DFT results

ordered In₀.₅Ga₀.₂₅Al₀.₂₅P [Pm], -3% [010] uniaxial strain, lateral dimensions fixed
functional: DD-PBE0
computed band-gap energy: 1.59 eV
measured: unstrained In0.5Ga0.25Al0.25P (alloy, F-43m): band gap 2.25 eV (disordered alloy, at direct-indirect crossover composition)

NaLiHgSiSe₄ [I4̄]
functional: r2SCAN+D3(BJ)-ATM
computed band-gap energy: 1.26 eV

lanthanum vanadate [P4/nbm], under 1.5 GPa
functional: HSE
computed band-gap energy: 4.06 eV
measured: LaVO4 (monoclinic monazite, P21/c) at ambient pressure: band gap 3.5 eV (powder)

HfPt [Pmma]
functional: HSE
computed band-gap energy: 0.00 eV

Al₂GeS [I4̄2d], -1.5% biaxial strain in (110), no Poisson relaxation
functional: SG4
computed band-gap energy: 0.88 eV

SrMg₂Y [Fm3̄m]
functional: WC
computed band-gap energy: 0.00 eV

Cu3Au-type Mn₃Pt, -1.2% [110] uniaxial strain
functional: LAK
computed band-gap energy: 0.00 eV
measured: unstrained Mn3Pt (cubic L1_2, Pm-3m): band gap 0 eV (metallic, no gap)

Sb₂O₂Se [I4/mmm]
functional: LDA (VWN)
remark: doubtful: the gap is so narrow that the bands may be crossed or inverted
computed band-gap energy: 0.05 eV